DFT results

Q: What does HSE06 give for corundum-type Mg4Ta2O9?
A: The mean atomic volume is 11 Å³ per atom.
Experimentally, it has a volume of 10.82 Å³/atom (diffraction).

Q: What does GGA-PBEsol give for Sc2In3YSb6 in #156?
A: The mean atomic volume is 27 Å³ per atom.

Task: estimate the PBEsol+SOC result for Mn3Pt4Cu in P4/mmm (remark: not the ground state).
Answer: average DOS within approximately ±0.2 eV of the Fermi level 0.766 states/eV per atom, maximum atom-resolved spin moment 3.614 Bohr magnetons and max. abs. orbital moment on a single atom 0.044 Bohr magnetons

Q: What does r2SCAN+rVV10 give for PtTa2Te6 in #12?
A: The average DOS within approximately ±0.2 eV of the Fermi level is 0.440 states/eV per atom.